First-principles data

Crystal  Space group  System  Functional  Remark  IP [eV]  measured
YNbO4  P2/c  (001) surface, 7.9 Å film  HSE06@PBE  -  8.40  -
3C-SiC  F-43m  (110) surface, 6.2 Å film, hydrogen-capped  DFT-LDA  -  5.14  -
ClKO3  -  film with its surfaces parallel to the (010) planes, ca. 8 Å thick, outermost oxygen exchanged for selenium  r²SCAN  -  6.03  -
ZrS2  P21/c  (001) surface, 6.2 Å film  HSE06@PBE  -  6.99  ZrS2 (P-3m1): ionisation energy 6.9 eV (single crystal, (001) face, photoemission threshold)
α-quartz germanium dioxide  -  (0001) slab, 17.1-Å-thick slab  HSE  -  9.66  -
S5Sc4Se  -  nanosheet  HSE  doubtful  7.12  -
GeO4Si  Cmmm, No. 65  (010) slab, 6.2-Å-thick slab  HSEsol  -  9.32  -
δ-GaSe  P63mc  sheet, 4 layers  PBE0@PBE  -  5.92  GaSe (P-6m2): ionisation energy 5.4 eV (ultraviolet photoemission in ultrahigh vacuum)
Cd2SSe  P3m1  (11-20) surface, 8.4 Å film  MS2  -  6.14  -
ClI2Na3  P-3m1, No. 164  (11-20) slab, 8.8-Å-thick slab  HSE  -  6.53  -
B1 scandium nitride  -  (001) slab, 9.0-Å-thick slab  optB88-vdW  -  3.49  -
AuInTe2  R3m, No. 160  (11-20) slab, 9.1-Å-thick slab  GGA-PBE  -  4.81  -